Calculations on ordered AgGaS1.5Te0.5 in C2 (+1.5% biaxial strain parallel to (010), zero out-of-plane strain) with HSE06 hybrid DFT yield a computed band gap E_g of 1.8 eV.
With vdW-DF-cx, we obtain for Al2RuHf in F-43m (remark: doubtful: the gap is so narrow that the bands may be crossed or inverted) a computed band gap E_g of 0.1 eV.
Calculations on NiZnNbTa in P4mm with HISS+SOC yield a computed band gap E_g of 0.0 eV.
With WC, we obtain for GaNbZr in I4/mmm a computed band gap E_g of 0.0 eV.
With r²SCAN+D3(BJ)-ATM, we obtain for AgSrSCl in P4/nmm (uniaxially strained by +1.2% along [001]) a computed band gap E_g of 1.7 eV.
With HSE06 hybrid DFT, we obtain for Ca2Sr6N4Se in R3m (+1.6% biaxial strain parallel to (0001), zero out-of-plane strain) a computed band gap E_g of 0.8 eV.
With HSE06 hybrid DFT, we obtain for B2 PtAl in Pm-3m a computed band gap E_g of 0.0 eV. Experimentally, PtAl (cubic chiral B20 (FeSi type), P213) has a band gap of 0 eV (metallic, no gap).
With HSE06 hybrid DFT, we obtain for WNi3TiHf in R3m a computed band gap E_g of 0.0 eV.
Calculations on GaAl5InP4Sb3 in Cm with r2SCAN meta-GGA yield a computed band gap E_g of 0.6 eV.
Calculations on TiS (titanium monosulphide) in P63/mmc (+1.5% shear, axes [11-20] and [1-100]) with HSE06 hybrid DFT yield a computed band gap E_g of 0.0 eV.
With r²SCAN+rVV10, we obtain for TlLi2AsSe4 in I-42m a computed band gap E_g of 1.0 eV.
With HSE06 hybrid DFT, we obtain for Cu2GeSTeSe in P21 (on the lattice of Cu2SnSTeSe) a computed band gap E_g of 0.6 eV.
With SCAN, we obtain for Zr2Te in P-3m1 a computed band gap E_g of 0.0 eV.
Calculations on Pd8TeS in P-4 (-0.8% biaxial strain in the (001) plane) with HSE12s yield a computed band gap E_g of 0.0 eV.
With DD-r²SCANH, we obtain for Ge2STe in Cm a computed band gap E_g of 0.7 eV.
With HSE06 hybrid DFT, we obtain for VTaTiC2 in C2 a computed band gap E_g of 0.0 eV.
With HISS, we obtain for AuRb2H5 in I4mm a computed band gap E_g of 2.9 eV.
With r²SCAN+D3(BJ)-ATM, we obtain for Ga2CuAgSe4 in I-42m a computed band gap E_g of 0.2 eV.
Calculations on Al2ZnCu5 in Cmmm with r2SCAN meta-GGA yield a computed band gap E_g of 0.0 eV.
Calculations on ZnTe (zinc telluride) in P6422 with SOGGA11-X yield a computed band gap E_g of 2.9 eV. Experiment gives ZnTe (sphalerite, F-43m) a band gap of 2.2 eV.
Calculations on SrMgTe2 in R-3m with B3LYP yield a computed band gap E_g of 2.9 eV.
Calculations on pyrite-type zinc dioxide with HSE06 hybrid DFT yield a computed band gap E_g of 4.5 eV. As measured, ZnO2 (Pa-3) has a band gap of 4.6 eV (nanostructure, optical absorption).
Calculations on LaBrClI in Pm (+2.25% shear, axes [100] and [010]) with DSH yield a computed band gap E_g of 4.8 eV.
With HISS, we obtain for GaIr3Sc2 in R-3m (same cell size and shape as Y2Ir3Ga) a computed band gap E_g of 0.0 eV.